HSE06+D3(BJ) run on orthorhombic zinc germanium nitride finished: calculated smallest direct gap = 2.952 eV; vs measured: band gap 3.2 eV (powder, diffuse reflectance at room temperature)
r²SCAN run on gallium antimonide-I finished: bulk modulus = 52 GPa; vs measured: bulk modulus 57.4 GPa (single crystal, 302 K, from single-crystal elastic constants)
r²SCAN run on RuNbO4 (P21/c, monoclinic) finished: density of states within about 0.4 eV of the Fermi level = 0.226 states/eV per atom, energy relative to the Cmmm structure = -47.81 meV/atom
r²SCAN run on LiPdGaCl6 (P-31c, trigonal) finished: volume = 20.0 Å³/atom
GGA-PBE run on NdCo4B4 (P42/n, tetragonal) finished: volume = 10.5 Å³/atom; vs measured: volume 10.61 Å³/atom (diffraction)
GGA-PBE run on LaYSc2O6 (P-6m2, hexagonal), [1-100] axis strained by +3%, remaining dimensions unchanged finished: energy relative to the unstrained cell = 8.252 meV/atom, uniaxial stress, positive in tension = 6.250 GPa
DFT-LDA run on hexagonal diamond silicon, +2.4% equibiaxial strain in (0001) (remark: without LO-TO splitting) finished: highest zone-center phonon frequency = 496 cm-1; vs measured: unstrained Si (4-layer polytype, P63/mmc): highest zone-centre phonon 516 cm⁻¹ (powder, Raman at room temperature)
rigid-ion Morse (force field) run on rhombohedral BaTiO3 (R3m), +1.6% biaxial strain in the (0001) plane (remark: doubtful) finished: energy relative to the unstrained cell = 7.401 meV/atom, mean in-plane stress, positive in tension = 5.623 GPa
HSE03 run on SrPbTi2O6 (P4/mmm) finished: calculated band gap = 3.02 eV; vs measured: Pb0.5Sr0.5TiO3 (alloy): optical gap 3.55 eV (film)
LAK run on TiCoNiAl (P4mm, tetragonal) finished: density of states within about 0.2 eV of the Fermi level = 0.403 states/eV per atom, mean Fermi velocity = 4.493 10⁵ m/s, spin polarisation near the Fermi level = 32.30 %, largest spin moment on one atom = 1.413 μB
PBE+U run on ordered EuCd0.4Zn0.6 (P4/mmm, tetragonal) finished: largest spin moment on one atom = 6.760 μB
r²SCAN run on Hf2TeSeS2, sheet, both in-plane lattice constants changed by +1.5% finished: hole mass (harmonic mean over directions) = 0.249 m_e, energy relative to the unstrained cell = 4.738 meV/atom, mean in-plane stress, positive in tension = 1.267 N/m
r²SCANh run on IrCo3GeSi3 (R3, rhombohedral), +3% uniaxial strain parallel to [11-20] (remark: doubtful: the step to a band edge, which was taken from another method's bands, may not hold here) finished: calculated smallest direct gap = 0.368 eV
r²SCAN run on ordered Hf0.5Ti0.5B2 (P6/mmm, hexagonal), [0001] axis strained by +3.6%, remaining dimensions unchanged (remark: without LO-TO splitting) finished: highest zone-center phonon frequency = 861 cm-1
HSE run on SbFeO2F2 (C2/c, monoclinic) finished: calculated smallest direct gap = 2.319 eV, largest spin moment on one atom = 4.282 μB
rigid-ion Morse (force field) run on Ba2TiSnO6 (P4/mmm, tetragonal), ε_biax = -2.4% in the (100) plane, all other strains zero finished: energy relative to the unstrained cell = 19.14 meV/atom, mean in-plane stress, positive in tension = -10.17 GPa
r²SCAN+rVV10 run on SbFeO3 (R3m), -0.75% uniaxial strain along [0001] finished: mean electron effective mass = 2.63 m_e
r²SCAN run on W4SSe6Te (Cm, monoclinic) (remark: doubtful) finished: mean electron effective mass = 0.50 m_e
HSE06@PBE run on 14H-SiC (P3m1), -1.2% biaxial strain in the (0001) plane finished: calculated smallest direct gap = 3.979 eV; vs measured: unstrained SiC (cubic, F-43m): smallest direct gap 6.0 eV (300 K)
rev-vdW-DF2 run on zinc metastannate (R3m, rhombohedral) finished: volume = 12.1 Å³/atom
GGA-PBEsol run on TiNbMoSi6 (P2, monoclinic), ε_biax = +2.4% in the (001) plane, all other strains zero finished: mean distance to the nearest neighbour = 2.582 Å, shortest distance from Nb to its first shell of neighbours = 2.637 Å, longest distance from Nb to its first shell of neighbours = 2.795 Å
GGA-PBEsol run on TiNbMo2 (Imm2, orthorhombic), +2.4% equibiaxial strain in (001) finished: lattice constant a = 3.232 Å, lattice constant b = 4.529 Å, lattice constant c = 8.849 Å, density = 8.531 g/cm³, mean distance to the nearest neighbour = 2.691 Å, shortest distance from Ti to its first shell of neighbours = 2.754 Å
GGA-PBEsol run on SnGe2SiO8 (Cmm2) finished: volume = 9.7 Å³/atom
GGA-PBE run on Mn2FePt3 (Cmmm, orthorhombic) (remark: doubtful: it includes the strain energy of another functional's geometry) finished: formation energy = -0.18 eV/atom